[SevenNet-0 (machine-learned potential)] BaPbO3 in R-3: volume = 18.2 Å³ per atom [observed: BaPbO3 (C2/m): volume = 15.47 Å³/atom (diffraction)]
[PET-OMat-S (machine-learned potential)] tetragonal AlBN2 in P-4m2, pressurized to 5 GPa: orientation-averaged phonon thermal conductivity at 300 K = 133.1 W/m-K, basal-plane (⊥ c) lattice thermal conductivity at T = 300 K = 151.7 W/m-K, lattice contribution to the c-axis thermal conductivity at 300 K = 95.89 W/m-K, direction-averaged lattice contribution to the thermal conductivity at 300 K with every element isotopically pure = 136.8 W/m-K
[LDA] rhombohedral Mg2O6SbY in R-3: hole effective mass (harmonic mean over directions) = 1.934 mₑ
[PBEsol] hexagonal Co2Ir3Ti3 in P-62m, under uniaxial strain of -3.6% in the [0001] direction: density of states N(E) averaged over approximately EF ± 0.2 eV = 0.986 states/eV per atom, energy difference ΔE with respect to the unstrained lattice = 14.60 meV atom⁻¹, uniaxial tensile stress (negative in compression) = -9.726 GPa
[HSE03] hexagonal Fe3GaSi2 in P6/mmm, +1.6% (0001) biaxial strain, out-of-plane dimension fixed: computed electronic band gap = 0.00 eV
[SevenNet-0+D3(BJ) (machine-learned potential)] tetragonal CaS4W in I4_1/a: C44 = 10.06 GPa, Γ-point frequency of the computational cell's topmost phonon branch = 479.1 cm^-1, Poisson's ratio from the Hill-averaged bulk and shear moduli = 0.371, vL (polycrystal) = 3.563 km/s, transverse sound velocity vt of the polycrystalline aggregate = 1.615 km/s, Debye temperature ΘD from the average sound velocity = 189.9 K
[HSE06] rhombohedral CuRb5Sb2 in R-3m, constrained to the K5CuSb2 lattice: computed electronic band gap = 1.70 eV
[r2SCAN] NaLuS2 in R-3m, +3% biaxial strain in the (0001) plane, other dimensions held (remark: without LO-TO splitting): highest optical phonon frequency at Γ = 272 cm^-1
[HSE06] trigonal GaPSr in P3m1: computed electronic band gap = 0.15 eV
[r2SCAN] NaCl-type InSe, +2.25% (001) biaxial strain, out-of-plane dimension fixed: lowest zone-center optical phonon frequency (negative if imaginary) = 61.73 cm^-1
[MACE-MPA-0 (machine-learned potential)] orthorhombic MoN2Ta in Pmma: lowest zone-center optical phonon frequency (negative if imaginary) = 70.28 cm^-1
[PBEsol+DMFT] orthorhombic MoPd in Pmma: computed electronic band gap = 0.00 eV
[r2SCAN] tetragonal B2PtRh in I-4m2, pressurized to 4.5 GPa: unit-cell edge length a = 3.767 angstrom, c = 7.363 angstrom, mass density = 10.16 g/cm³, mean NN distance = 1.915 angstrom, shortest bond length from Pt to its first coordination sphere = 2.128 angstrom, maximum first-shell Pt–neighbour separation r_max = 2.128 angstrom
[HSE06] MgHfPd2 in Fm-3m: formation energy per atom = -0.82 eV per atom
[PBEsol] MgCd3SeTe3 in Pmm2 (remark: without LO-TO splitting): highest optical phonon frequency at Γ = 264 cm^-1
[HSE06] orthorhombic C3GeSi4 in Pmm2, -1% biaxial strain parallel to (001): lowest zone-center optical phonon frequency (negative if imaginary) = 140.9 cm^-1